zircon-type LuPO4 (space group I41/amd) (at 4 GPa) was studied in DFT-PBEsol, where its lowest zone-centre optic mode frequency (negative when imaginary) equals 96.29 cm^-1, its mean κ_lat (T = 300 K) equals 17.00 W/(m·K), its in-plane (⊥ c) lattice thermal conductivity at 300 K equals 15.91 W/(m·K), its κ_L,c(300 K) equals 19.16 W/(m·K) and its average κ_L at 300 K (isotopically pure) equals 17.01 W/(m·K). Experimentally, LuPO4 (I41/amd) at ambient pressure has a thermal conductivity of 11.97 W/(m K) (polycrystal, 98% dense, 293 K, from thermal diffusivity and specific heat).
Within PET-MAD-S 1.6 (machine-learned potential), trigonal InGaAl4P6 (space group #156) is found to have a lowest zone-centre optic mode frequency (negative when imaginary) of 45.93 cm^-1, a mean κ_lat (T = 300 K) of 37.09 W/(m·K), an in-plane (⊥ c) lattice thermal conductivity at 300 K of 46.75 W/(m·K), a κ_L,c(300 K) of 17.77 W/(m·K) and an average κ_L at 300 K (isotopically pure) of 37.44 W/(m·K).